Computed values

DFT-r2SCAN run on Ta2Nb3P5 [R-3m] (remark: doubtful) finished: density of electronic states g(E) within roughly 0.2 eV on either side of the Fermi level = 0.654 states/eV per atom
DFT (LDA) run on Pb1 Si5 [P3m1], +2.4% uniaxial strain along [0001] finished: density of electronic states g(E) within roughly 0.2 eV on either side of the Fermi level = 0.190 states/eV per atom
PBE+D2 run on KLi7O4 [P-43m] finished: formation energy per atom = -1.77 eV/atom
SevenNet-0 (machine-learned potential) run on Al3 In2 N7 Sc2 [R3m] finished: compression modulus = 183 GPa
DFT-r2SCAN run on Hf2 O6 Zr1 [Immm], at 9 GPa finished: theoretical Eg^dir = 4.169 eV
DFT-r2SCAN run on Ga3 N5 Y2 [I4/mmm], on the lattice of Y2Sc3N5 finished: lowest zone-center optical phonon frequency (negative if imaginary) = -288.4 1/cm
DFT-r2SCAN run on Cd4 S2 Se1 Te1 [Cm], -2% biaxial strain in the (001) plane finished: longest Se bond length in the first coordination shell = 2.686 Å, lattice strain perpendicular to the (001) planes = 2.346 %
PET-OMAD-S (machine-learned potential) run on Hf2 K1 La1 O6 [Amm2], at 8 GPa, started as Cm finished: H − H(Amm2) = 0.000 meV/atom
DFT-PBEsol run on tetragonal BaTiO3 [P4mm] finished: lowest zone-center optical phonon frequency (negative if imaginary) = -115.5 1/cm
PBE+U run on Cd1 Cu1 F6 Fe1 [P-31c] finished: formation energy per atom = -2.25 eV/atom
SCC-DFTB (tight binding) run on 4H-C finished: volume = 5.6 Å³ per atom; vs observed: C (Fd-3m): volume = 5.67 Å³/atom (diffraction)
r²SCAN+D3(BJ) run on Bi2 Te3, two-dimensional crystal finished: theoretical Eg^dir = 1.491 eV
SevenNet-l3i5 (machine-learned potential) run on MgCdTe2 [Cm] finished: formation energy per atom = -0.67 eV/atom
HSE06@PBE run on Al1 Ga5 P6 [Cm], +1.5% shear strain between [001] and [010] finished: theoretical bandgap energy = 2.23 eV
GW (G₀W₀@PBE) run on Ba1 O3 Sn1 [Pm-3m], at 8 GPa finished: theoretical bandgap energy = 2.92 eV; vs observed: Ba1 O3 Sn1 (cubic perovskite, Pm-3m) at ambient pressure: band gap = 2.95 eV (single crystal, optical transmission)
DFT-PBE run on CdSn2Te3 [P-3m1] (remark: doubtful) finished: density of electronic states g(E) within roughly 0.2 eV on either side of the Fermi level = 0.091 states/eV per atom